First-principles data

GeCl4 (P21/c, monoclinic) by r2SCAN+D4 -> frequency of the lowest Γ-point optical mode 31 cm-1, wavenumber of the highest vibrational mode at the Brillouin zone center with TO–LO splitting 460 cm-1
Rb2K3PuCl8 (C2/m, monoclinic) by r2SCAN+rVV10 (remark: the magnetic order is undecided) -> net spin moment 0.36 μ_B/atom
RaCu4SnSe4 (Amm2, orthorhombic) by HSE06 -> theoretical energy band gap 1.25 eV
GaSi3P (Cc, monoclinic) by r2SCAN -> net spin moment 0.00 μ_B/atom
BaPb2Bi (R-3m) by r2SCAN -> mean atomic volume 34.9 Å3/atom
Mn2NBr (R-3m, rhombohedral) by r2SCAN+rVV10 -> formation energy -0.65 eV/atom
LuMnCo4 (Cmmm) by r2SCAN -> largest atomic magnetic moment 3.42 Bohr magnetons, spontaneous magnetization 1.35 T, Fermi-level spin polarization magnitude 63 %, FM stabilisation energy against the most favourable competing order 112 meV per magnetic atom
FeInBr3 (Pnma, orthorhombic) by r2SCAN+U+rVV10 -> crystallographic density D_x 4.97 g cm⁻³, E_compound − E_competing phases 3 meV atom⁻¹
CrO (I4/mmm, tetragonal) by r2SCAN -> formation energy -1.65 eV/atom
Ba3Lu2O5Te (P4/mmm) by PBE -> net spin moment 0.00 μ_B/atom
LiMoGa2 (I4/mmm, tetragonal) by r2SCAN -> crystallographic density D_x 7.03 g cm⁻³, atomisation energy per atom 3.29 eV/atom
Rb3KSe2 (R-3m, rhombohedral) by r2SCAN -> mean atomic volume 48.5 Å3/atom
NaLiB2O4 (P21/c, monoclinic) by r2SCAN -> net spin moment 0.00 μ_B/atom
diamond cubic Si (Fd-3m, cubic) by LAK -> mean atomic volume 20.4 Å3/atom [lab value: volume 20.02 Å³/atom (298 K, diffraction)]
TaNb4MoSn2 (P-4m2) by r2SCAN+rVV10 -> mean atomic volume 18.1 Å3/atom
ThCo2Ni3 (Cmmm, orthorhombic) by r2SCAN -> theoretical energy band gap 0.00 eV